According to LDA, CaSn2Bi2 (space group Cmcm) (remark: doubtful: it includes the strain energy of another functional's geometry) has an E_f of -0.34 eV per atom.
According to r²SCAN, Mg4NbSbAs6 (space group Cm) has an E_f of -0.39 eV per atom.
At the HSE level, Tl4Ga4S6TeSe (space group Cm) (remark: doubtful: it relaxed to a cell whose proportions differ from the given one's by over 8%) shows an E_f of -0.36 eV per atom.
According to MS1, AgAuAl2 (space group P-1) (remark: doubtful: it includes the strain energy of another functional's geometry) has an E_f of -0.35 eV per atom.
At the HSE level, Ta3C2N (space group Ama2) (remark: doubtful: it includes the strain energy of another functional's geometry) shows an E_f of -0.60 eV per atom.
According to MACE-MPA-0 (machine-learned potential), Hf3NbPt4Ge4 (space group Pm) has an E_f of -0.83 eV per atom.
At the LDA level, Zr2TiCo3Cu6 (space group Fmmm) (remark: doubtful: it includes the strain energy of another functional's geometry) shows an E_f of -0.20 eV per atom.
At the PET-OMat-S (machine-learned potential) level, NiBi (nickel bismuthide) (space group Cmcm) shows an E_f of 0.07 eV per atom. Experimentally, NiBi (P63/mmc) has a formation enthalpy of -7.41 kJ/mol (at 298 K, by solution calorimetry).
According to MACE-MPA-0 (machine-learned potential), Y2FeAl2Ga4 (space group I4/mmm) has an E_f of -0.50 eV per atom.
According to r²SCAN, RuRhNi3 (space group Cm) has an E_f of 0.08 eV per atom.
According to r2SCAN+rVV10, MoVS3Te (space group P3m1) (remark: doubtful: it includes the strain energy of another functional's geometry) has an E_f of -0.85 eV per atom.
At the r2SCAN+SOC level, Sc2Al3SiGe (space group Cm) (remark: doubtful: it includes the strain energy of another functional's geometry) shows an E_f of -0.54 eV per atom.
At the HSE level, Pt7Pd2 (space group P-31m) (remark: doubtful: it includes the strain energy of another functional's geometry) shows an E_f of -0.01 eV per atom.
According to mBEEF, RhPt2Sn4 (space group R-3m) (remark: doubtful: it includes the strain energy of another functional's geometry) has an E_f of -0.59 eV per atom.
According to rVV10, a sheet of IrSnS4 (space group C2/m) (1 layer) has an E_f of -0.34 eV per atom.
According to r2SCAN+rVV10, SnGe3Te4 (space group Cmc21) (remark: doubtful: it includes the strain energy of another functional's geometry) has an E_f of -0.06 eV per atom.
According to HSE, L12 NbRu3 (space group Pm-3m) (remark: doubtful: it includes the strain energy of another functional's geometry) has an E_f of -0.19 eV per atom.
At the r2SCAN+D3(BJ)-ATM level, Sr2Mg6Zn3 (space group P-62m) (remark: doubtful: it includes the strain energy of another functional's geometry) shows an E_f of -0.06 eV per atom.
At the r²SCAN level, Au3In2Bi2 (space group C2/m) shows an E_f of -0.06 eV per atom.
According to HSE, K2NaH3Cl6 (space group C2/m) has an E_f of -1.29 eV per atom.
According to GGA-PBEsol, CaCu2Au2Al8 (space group C2/m) has an E_f of -0.33 eV per atom.
According to PET-MAD-S 1.6 (machine-learned potential), Ba2SrCaSe3S (space group Pm) has an E_f of -2.39 eV per atom.
At the GGA-PBEsol level, InGa6N4Sb3 (space group Cm) shows an E_f of -0.05 eV per atom.
According to rVV10, a 2D form of ordered InSe0.5S0.5 (space group Imm2) (1 layer) has an E_f of -0.48 eV per atom.